PBEsol gives LaSc2In2Ga [I4/mmm] a DOS near EF (about ±0.4 eV) of 0.680 states/eV per atom, a Hill shear modulus of 28.57 GPa, an aggregate Young's modulus Y (VRH) of 75.11 GPa, an ω_max(Γ) of the simulation cell of 233.0 cm⁻¹, an excess enthalpy over a mechanical mixture of P4/mmm LaSc₂In₃ and P4/mmm LaSc₂Ga₃ of 23.17 meV atom⁻¹ and a Poisson's ratio (Voigt–Reuss–Hill average) of 0.315.

PET-OMat-S (machine-learned potential) gives ordered Ga₀.₅Al₁.₅NSb [No. 156] a lowest zone-centre optic mode frequency (negative when imaginary) of -34.43 cm⁻¹.

PBEsol gives HfSn₃S₅Se₃ [No. 160] an elastic constant C33 of 74.28 GPa, an elastic constant C44 of 20.17 GPa, a Poisson's ratio (Voigt–Reuss–Hill average) of 0.246, an aggregate compressional wave velocity VP of 3.590 km/s, an aggregate shear-wave velocity VS of 2.083 km/s and a Debye temperature from elastic wave velocities of 237.9 K.

PBEsol gives PbBiO2F [P21/m] (remark: doubtful) a directional harmonic mean hole mass ⟨1/mh*⟩⁻¹ of 2.019 m_0.

HISS predicts that β-mercury(II) sulfide [No. 216] has a calculated band-gap energy of 0.8 eV. In the lab, HgS (F-43m) shows an optical gap of 0.54 eV (film, absorption edge from transmission and reflection).

PBEsol gives FePtNi₁₀ [No. 12] (uniaxial strain ε = -0.8% along [010]) a magnetic moment per atom of 0.8 Bohr magnetons per atom.

LDA predicts that YCuRh₂C [No. 123] (remark: doubtful: it includes the strain energy of another functional's geometry) has a formation energy from the elements of -0.2 eV atom⁻¹.

PET-OMAD-S (machine-learned potential) gives ZrVSn [No. 129] a lowest zone-centre optic mode frequency (negative when imaginary) of 74.93 cm⁻¹.

BLYP predicts that Rb3AuBr2 [Immm] (remark: doubtful: it includes the strain energy of another functional's geometry) has a formation energy from the elements of -1.5 eV atom⁻¹.

r2SCAN+SOC predicts that MgCd₂AsClI₂ [No. 6] has a formation energy from the elements of -0.9 eV atom⁻¹.

r2SCAN+rVV10 gives CuAgV₂O₆ [No. 146] (remark: doubtful: it includes the strain energy of another functional's geometry) a formation energy from the elements of -1.9 eV atom⁻¹.

r²SCAN predicts that HfRhNiCu [No. 47] ((001) biaxial strain, ε = -0.8%) has a cell parameter a of 3.568 Å, a lattice constant b of 3.855 Å, a unit-cell parameter c of 3.984 Å, a calculated density of 12.23 g/cm^3, a mean NN distance of 2.626 Å and a minimum distance from Cu to its nearest neighbors of 2.626 Å.

PET-OMAD-S+D3(BJ) (machine-learned potential) gives aluminium orthovanadate [No. 63] a Hill shear modulus of 89.74 GPa, an aggregate Young's modulus Y (VRH) of 213.3 GPa, an ω_max(Γ) of the simulation cell of 976.0 cm⁻¹, a Poisson's ratio (Voigt–Reuss–Hill average) of 0.188, an aggregate compressional wave velocity VP of 7.918 km/s and an aggregate shear-wave velocity VS of 4.906 km/s.

HSE06 predicts that AuSn2 [I4/mcm] (remark: doubtful: it relaxed to a cell whose proportions differ from the given one's by over 8%) has a lowest zone-centre optic mode frequency (negative when imaginary) of 22.28 cm⁻¹.

HSE06 predicts that La₂GaSi₂Ge [No. 187] (with the lattice vectors of La₂GaAl₂Ge) has a calculated band-gap energy of 0.0 eV.

r2SCAN+D3(BJ) predicts that PtPdSe₄ [No. 12] has a volume per atom of 20 Å3/atom.

r2SCAN+rVV10 predicts that Li₂CaSe₂ [No. 164] has a calculated minimum direct band gap of 4.130 eV.

LDA predicts that Rb₃SeF [No. 221] has a calculated band-gap energy of 2.0 eV.

SevenNet-l3i5 (machine-learned potential) predicts that MgCo₂In [No. 225] has a bulk modulus K of 116 GPa.

MS0 predicts that Nb3IrPt2 [P4/mmm] has a DOS near EF (about ±0.2 eV) of 0.622 states/eV per atom.

AM05 gives TaZr₂W₃C₃ [No. 156] a DOS near EF (about ±0.2 eV) of 0.423 states/eV per atom.

LDA gives Hf₃NbC₄ [No. 221] a formation energy from the elements of -0.9 eV atom⁻¹.

r²SCAN gives calcium dioxide [No. 71] a lowest zone-centre optic mode frequency (negative when imaginary) of 231.0 cm⁻¹, an orientationally averaged electronic relative permittivity εr,∞ of 3.058 and a static refractive index n(0) averaged over directions of 1.749. Experiment gives CaO2 (tetragonal, I4/mmm) a refractive index of 1.895 (at 589 nm).

OFR2 gives PdNb₂S₄Se₂ [No. 12] (uniaxial strain ε = -1% along [010]) a DOS near EF (about ±0.2 eV) of 0.166 states/eV per atom.

r²SCAN gives cubic Laves phase ZrCo₂ (uniaxial strain ε = -0.8% along [001]) an electron-phonon resistivity at 300 K of 45 μΩ cm.

PBEsol predicts that V2H [C2/m] has a formation energy from the elements of -0.2 eV atom⁻¹.

rVV10 predicts that ordered MoSSe₀.₅Te₀.₅ [No. 8] (remark: doubtful) has a me* of 0.68 m_0.

r²SCAN predicts that MgAu₂Se₄ [No. 88] has a directional harmonic mean hole mass ⟨1/mh*⟩⁻¹ of 0.814 m_0.

HSE06 predicts that ordered Ta₀.₅Nb₁.₅Au [No. 38] has a bulk modulus K of 187 GPa.

r²SCAN predicts that ScTaN₂O [No. 46] has a directional harmonic mean hole mass ⟨1/mh*⟩⁻¹ of 0.418 m_0.

PBEsol gives Y6C3Se2S [C2/m] (+0.5% biaxial strain in the (001) plane) a lowest zone-centre optic mode frequency (negative when imaginary) of 123.1 cm⁻¹.

HSE06 predicts that wurtzite magnesium selenide [No. 186] has a calculated band-gap energy of 3.7 eV. Experimentally, MgSe (zinc blende, F-43m) has a band gap of 4.05 eV (300 K).